Calculated properties

According to HSE06+D3, tetragonal PdS has a lattice constant a of 6.363 Å and a lattice constant c of 6.542 Å. When it is measured, a = 6.429, c = 6.611 Å (diffraction).
According to r2SCANh, α-GeSe (Pnma) has a lattice constant a of 11.236 Å, a lattice constant b of 3.788 Å and a lattice constant c of 4.642 Å. When it is measured, a = 10.842, b = 3.839, c = 4.395 Å (295 K, powder XRD, on the paper's own axes).
According to B3LYP, spinel ZnGa2O4 (Fd-3m) has a lattice constant a of 8.410 Å. In experiments on it, a = 8.323 Å (spinel).
According to rVV10, orthorhombic α-CuSCN has a lattice constant a of 6.646 Å, a lattice constant b of 11.093 Å and a lattice constant c of 7.214 Å. In the lab, it shows a = 6.662, b = 10.994, c = 7.224 Å (diffraction, on the paper's own axes).
At the PBE+D3 level, LiV3O8 (P2_1/m) shows a lattice constant a of 6.653 Å, a lattice constant b of 3.556 Å, a lattice constant c of 11.759 Å and a cell angle β of 104.40 degrees.
According to HSE06, yellow-phase CsPbI3 has a lattice constant a of 10.790 Å, a lattice constant b of 4.856 Å and a lattice constant c of 18.111 Å. Experiment gives it a = 8.864, b = 12.484, c = 8.578 Å (295 K, diffraction, on the paper's own axes).
At the HSE06+D3 level, TlBiTe2 (R-3m) shows a lattice constant a of 4.447 Å and a lattice constant c of 23.053 Å. In the lab, it shows a = 4.527 Å (X-ray diffraction).
According to vdW-DF3-opt2, Tl6SI4 (P4/mnc) has a lattice constant a of 9.147 Å and a lattice constant c of 9.631 Å. Experiment gives it a = 9.176, c = 9.588 Å (293 K, diffraction).
At the B3LYP level, Mo2S3 (P2_1/m) shows a lattice constant a of 6.220 Å, a lattice constant b of 3.272 Å, a lattice constant c of 8.798 Å and a cell angle β of 103.03 degrees.
According to GGA-PBEsol, Bi2I4O13 (P212121) has a lattice constant a of 5.676 Å, a lattice constant b of 12.283 Å and a lattice constant c of 16.837 Å. Experiment gives it a = 5.683, b = 12.394, c = 16.849 Å (163 K, diffraction, on the paper's own axes).
At the r2SCAN-L level, KSi2P3 (C2/c) shows a lattice constant a of 10.157 Å, a lattice constant b of 10.156 Å, a lattice constant c of 21.037 Å and a cell angle β of 96.95 degrees.
According to LAK, AlB2-type CrB2 has a lattice constant a of 2.991 Å and a lattice constant c of 3.112 Å. Experimentally, it has a = 2.969 Å (hexagonal).
At the RPBE level, dwornikite (NiSO4·H2O) shows a lattice constant a of 6.885 Å, a lattice constant b of 7.950 Å, a lattice constant c of 7.654 Å and a cell angle β of 115.37 degrees. When it is measured, a = 6.829, b = 7.605, c = 7.463 Å (monoclinic kieserite type (alpha), single crystal, 293 K, C2/c setting, single-crystal XRD, on the paper's own axes).
According to revPBE, orthorhombic LuFeO3 (Pnma) has a lattice constant a of 5.626 Å, a lattice constant b of 7.717 Å and a lattice constant c of 5.253 Å. When LuFeO3 (Pnma) is measured, a = 5.547, b = 7.565, c = 5.213 Å (diffraction, on the paper's own axes).
According to r2SCANh, russellite Bi2WO6 has a lattice constant a of 5.469 Å, a lattice constant b of 16.544 Å and a lattice constant c of 5.495 Å. In the lab, it shows a = 5.434, b = 16.432, c = 5.456 Å (296 K, diffraction, on the paper's own axes).
At the MS2 level, ZrGeTe4 (Cmc2_1) shows a lattice constant a of 3.984 Å, a lattice constant b of 16.317 Å and a lattice constant c of 10.969 Å. Experimentally, it has a = 3.979, b = 15.93, c = 10.996 Å (150 K, diffraction, on the paper's own axes).
At the r²SCAN level, AuCl3 (P2_1/c) shows a lattice constant a of 6.677 Å, a lattice constant b of 11.155 Å, a lattice constant c of 6.563 Å and a cell angle β of 113.83 degrees. Experiment gives it a = 6.57, b = 11.04, c = 6.44 Å (X-ray cell quoted from Acta Cryst. 11, on the paper's own axes).
According to r2SCAN+rVV10, cubic GeTe (Fm-3m) has a lattice constant a of 5.945 Å. Experiment gives it a = 6.01 Å (rocksalt).
According to OFR2, L21 Ru2TiGe has a lattice constant a of 6.020 Å. Experimentally, Ru2TiGe (Fm-3m) has a = 6.034 Å (polycrystal, 300 K, powder X-ray diffraction).
At the r2SCAN+D4 level, orthorhombic Mo2C shows a lattice constant a of 4.711 Å, a lattice constant b of 6.039 Å and a lattice constant c of 5.200 Å. When it is measured, a = 4.733, b = 6.029, c = 5.205 Å (orthorhombic beta phase, 300 K, Pbcn setting, powder XRD, on the paper's own axes).
According to HSEsol, AlB2-type YB2 (P6/mmm) has a lattice constant a of 3.274 Å and a lattice constant c of 3.824 Å. In the lab, it shows a = 3.3 Å (AlB2 type).
According to SCAN, PtAs2 (Pa-3) has a lattice constant a of 5.970 Å. Measurements on it find a = 5.94 Å (sperrylite, pyrite type, X-ray diffraction).
According to r2SCAN+D3, PbB4O7 (Pmn2_1) has a lattice constant a of 10.821 Å, a lattice constant b of 4.447 Å and a lattice constant c of 4.236 Å. In the lab, it shows a = 10.86, b = 4.463, c = 4.251 Å (293 K, diffraction, on the paper's own axes).
According to vdW-DF3-opt2, AuGa2 (Fm-3m) has a lattice constant a of 6.174 Å. When it is measured, a = 6.076 Å (C1).